Computed values

Crystal & Space group & System & Functional & Result & measured \\
\hline
InGaS$_{2}$ & P-6m2, hexagonal & - & MACE-MPA-0+D3(BJ) (machine-learned potential) & Voigt–Reuss–Hill shear modulus 19.95 GPa; Young's modulus (Voigt–Reuss–Hill average) 49.43 GPa; elastic stiffness coefficient c$_{11}$ 84.61 GPa; elastic stiffness coefficient c$_{12}$ 28.70 GPa; elastic stiffness coefficient c$_{13}$ 4.46 GPa; elastic stiffness coefficient c$_{33}$ 54.14 GPa & - \\
NbSSe & - & nanosheet & GGA-PBEsol & DOS within ~0.2 eV of E$_{F}$ 0.671 states/eV per atom & - \\
Ti$_{4}$PdPt$_{3}$Sn$_{4}$ & P-43m, cubic & - & GLLB-SC & directionally averaged hole effective mass (harmonic mean) 0.780 m₀ & - \\
cubic CsPbBr3 & Pm-3m & +0.8% uniaxial strain along [111] & GLLB-SC & computed direct band gap 2.959 eV & - \\
CrVO4-type FeVO$_{4}$ & - & - & GGA-PBEsol & volume 11.7 A^3/atom & volume = 11.86 Å³/atom (diffraction) \\
MoFeB$_{2}$ & Pmc2$_{1}$, orthorhombic & in the CrFeB$_{2}$ lattice & GGA-PBEsol & average nearest-neighbor distance 1.917 angstrom; average nearest-neighbor distance at the 7-coordinate Mo site 2.188 angstrom & - \\
PdCoSi & Pm, monoclinic & - & SevenNet-0 (machine-learned potential) & Voigt–Reuss–Hill shear modulus 42.67 GPa; Young's modulus (Voigt–Reuss–Hill average) 119.0 GPa; Poisson's ratio (Hill) 0.395; longitudinal wave speed c$_{L}$ in a polycrystal 5.408 km s⁻¹; transverse sound velocity v$_{t}$ of the polycrystalline aggregate 2.256 km s⁻¹; Debye temperature from elastic constants 325.1 K & - \\
MnNi$_{3}$ & P4/mmm, tetragonal & uniaxial strain ε = -1.6% along [001] & MEAM (force field) & E(ε) − E(0) 1.142 meV per atom; stress along the uniaxial loading direction (positive for tension) -1.987 GPa & - \\